crystal	space group	lab value	theory	remark	bulk elastic modulus [GPa]
rhombohedral Bi₂Mg₃	R3̄c	Bi2Mg3 (trigonal CaAl2Si2-type, P-3m1): bulk modulus 37 GPa (300 K, equation of state fit to powder XRD)	PET-MAD-S 1.6 (machine-learned potential)	-	32
hexagonal AlGa₂Zr₆	P6̄2m	-	PET-OMAD-S (machine-learned potential)	-	98
tetragonal CoCu₄Pt₅	P4/mmm	-	DFT-r2SCAN	-	214
Sr4Zn2N2AsP	Pm	-	PET-OMAD-S (machine-learned potential)	-	55
rhombohedral CrNSiTi	R3m	-	PET-OMat-S (machine-learned potential)	-	161
hexagonal AgGaSc	P6̄m2	-	DFT-PBEsol	-	96
CdAt2	C2/m	-	r2SCAN+rVV10	-	19
tetragonal LaRh₄Sc₅	P4/mmm	-	DFT-PBEsol	-	97
tetragonal Sc₄ZnZr	P4/mmm	-	PET-MAD-S 1.6 (machine-learned potential)	-	55
cubic MoRhTaTi	F4̄3m	-	DFT-PBEsol	-	232
orthorhombic Cu₂MnZn₂Zr	Imm2	-	PET-OMat-S (machine-learned potential)	-	105
HfTa2WC4	R3m	-	PET-OMat-S (machine-learned potential)	-	305
Ni8In3AuZn4	Immm	-	PET-OMat-S (machine-learned potential)	-	135
tetragonal AuK₅O₂Pt	P4/mmm	-	DFT-PBEsol	-	24
rhombohedral Ba₂Ga₂SrZn₂	R3̄m	-	DFT-PBEsol	-	18
monoclinic Mo₂ReS₅Te	Cm	-	rVV10	-	47
monoclinic C₂OZr₄	C2/m	-	DFT-PBEsol	-	179
orthorhombic Ru₆Si₅Ti	Cmmm	-	DFT-PBEsol	-	272
monoclinic C₃Co₈N	C2/m	-	PET-OMat-S (machine-learned potential)	-	243
tetragonal In₂MgSr₃	P4/mmm	-	PET-OMat-S (machine-learned potential)	doubtful: it relaxed to a cell whose proportions differ from the given one's by over 8%	26
HfZrO2	P321	-	DFT-PBEsol	-	221
trigonal GeMn₂Rh₃	P3̄m1	-	MACE-MPA-0 (machine-learned potential)	-	207
Ti4RuFe3	P4/mmm	-	SevenNet-0 (machine-learned potential)	-	177
orthorhombic PdSi	-	-	DFT-r2SCAN	-	163
FePd2Au	P4/mmm	-	PET-OMat-S (machine-learned potential)	-	141
tetragonal Fe₂Ga₃In₃Sc₈	I4/mmm	-	PET-OMat-S (machine-learned potential)	-	79
tetragonal Al₅NiPd₄	P4/mmm	-	SevenNet-0 (machine-learned potential)	-	152
monoclinic GaO₅SrTa	C2/c	-	DFT-PBEsol	-	112
hexagonal Ni₂SiZr	P6₃/mmc	-	MACE-MPA-0 (machine-learned potential)	-	174
LaYPd2In4	Amm2	-	DFT-PBEsol	-	88
FeCo2Pt5Ni2	P2/m	-	PET-OMat-S (machine-learned potential)	-	179
orthorhombic Cu₅Sc₆Zn	Cmmm	-	PET-MAD-S 1.6 (machine-learned potential)	-	81